hexagonal Be2Pd3Y (space group P6/mmm) by r2SCAN → volumetric mass density 7.94 g/cm3, ΔE vs. competing phases 4 meV atom⁻¹, crystal binding energy relative to isolated atoms 4.72 eV atom⁻¹, DOS at E_F 0.33 per eV per atom
rhombohedral TaC (tantalum carbide) (space group R-3m) by PBEsol → lowest principal resistivity ρ_min at 300 K (phonon scattering only) 33.66 μΩ-cm, ρ_max/ρ_min over crystal directions 1.45, resistivity of a square wire of width 8 nm at 300 K 44.5 μΩ-cm
tetragonal GeO4Ti (space group I41md), temperature: 300 by Boltzmann equation in PET-MAD, on a structure that the potential relaxed and DFT didn't → off-diagonal share of the lattice thermal conductivity at 300 K in an MLIP-based BTE calculation 11 %, MLIP-BTE ratio of four-phonon to total scattering for heat-conducting modes at T = 300 K 14 %, Λ_50 at 300 K (phonon BTE, MLIP) 11.6 nm
γ-potassium carbonate by r2SCAN → ω_max(Γ) without LO-TO splitting 1493 cm-1, wavenumber of the most intense Raman band in the 700–1400 cm⁻¹ region 1073 cm-1, differential Raman cross-section per unit volume of the most intense peak between 700 and 1400 cm⁻¹ 24.9 10⁻⁹ per cm and steradian, total Raman scattering efficiency in the 700–1400 cm⁻¹ range (excluding LO modes) 25.2 10⁻⁹ per cm and steradian, integrated intensity of the strongest Raman peak between 700 and 1400 cm⁻¹ relative to the whole spectrum 24 %
monoclinic BrFPd (space group P2/c) by HSE06 → theoretical bandgap 1.78 eV
monoclinic In2(CH3)4(B12H12) (space group C2/m) by r²SCAN+rVV10 → mean atomic volume 8.8 Å³ per atom
rhombohedral BBaC3N3 (space group R-3c) by r2SCAN → volumetric mass density 3.01 g/cm3, ΔE vs. competing phases 489 meV atom⁻¹, crystal binding energy relative to isolated atoms 6.01 eV atom⁻¹
NaVO3 (space group Pc) by DD-RSH-CAM → theoretical bandgap 3.83 eV; vs experiment: NaVO3 (C2/c): band gap = 3.1 eV (powder, 295 K, diffuse reflectance)
monoclinic Br2I2In3Tl (space group P21/m) by HSE06 → theoretical direct band gap 1.78 eV
tetragonal Li3O4U (space group I4/mmm) by r²SCAN+U → formation enthalpy -2.82 eV atom⁻¹
hexagonal Sn3Sr (space group P63/mmc) by r2SCAN → volumetric mass density 6.19 g/cm3, ΔE vs. competing phases 68 meV atom⁻¹, crystal binding energy relative to isolated atoms 3.28 eV atom⁻¹, DOS at E_F 0.42 per eV per atom
3R-copper aluminum oxide, temperature: 300 by r2SCAN → largest principal value of the r2SCAN BTE lattice thermal conductivity tensor at 300 K 72.85 W/(m·K), average lattice thermal conductivity κ_L at 300 K without isotope scattering (Boltzmann transport equation, r2SCAN) 62.40 W/(m·K), mean relative phonon linewidth at 300 K (BTE, r2SCAN) 1.8 %, relative coherence contribution to the lattice thermal conductivity at 300 K (BTE, r2SCAN) 0.0 %, four-phonon contribution to the total scattering rate of heat-carrying phonons at 300 K (BTE, r2SCAN) 10 %, thermal-conductivity-weighted median phonon mean free path at 300 K from r2SCAN BTE calculations 81.2 nm
Ti2Re (space group I4/mmm) by r2SCAN → mean atomic volume 16.0 Å³ per atom
cubic HgNa (space group Pm-3m) by r2SCAN → smallest eigenvalue of the plasma frequency tensor 7.29 eV, solar absorptivity of a planar surface 13 %, Q_LSP (−ε′/ε″) at 800 nm 12.29, reflectance (800 nm) 96 %, T_vis (daylight, 10 nm thick film) 82 %, polarised reflectance contrast ΔR at 800 nm 0 points
monoclinic Ba2F4O3W (space group Cc) by G0W0 from r²SCAN → minimum direct G0W0 band gap (r2SCAN starting point) 6.27 eV, lowest direct bandgap relative to the fundamental bandgap (one-shot GW from r2SCAN) 0.00 eV
β1-NiZn by r²SCAN, for the best-conducting or the mean polarisation → lowest plasmon energy (best-conducting or mean polarization) 13.28 eV
orthorhombic F2KN3P2 (space group Pnc2), gap: G0W0 by the Bethe-Salpeter equation (on r²SCAN's bands, from G0W0's gap) → theoretical lowest dipole-allowed excitonic transition energy (using the G_0W_0 gap) 6.75 eV
orthorhombic AgAlAs2K2 (space group Ibam) by r²SCAN+rVV10 → mean atomic volume 24.7 Å³ per atom
tetragonal BaH4Pt (space group P4/m) by HSE06 → theoretical direct band gap 1.41 eV
trigonal GeInP (space group P3m1) by r2SCAN → formation enthalpy -0.22 eV atom⁻¹
trigonal Cu2LiP (space group P-3m1) by r2SCAN → theoretical bandgap 0.00 eV
PbGeBr2Cl2 (space group P1) by rev-vdW-DF2 → magnetic moment per atom 0.00 Bohr magnetons per atom
rhombohedral Ag3In2Li3 (space group R3m) by r2SCAN → mean atomic volume 17.6 Å³ per atom
rhombohedral Nd4O12Ti3 (space group R-3) by PBEsol, of the electrons alone, at long wavelengths → optical index n 2.456, birefringence magnitude 0.173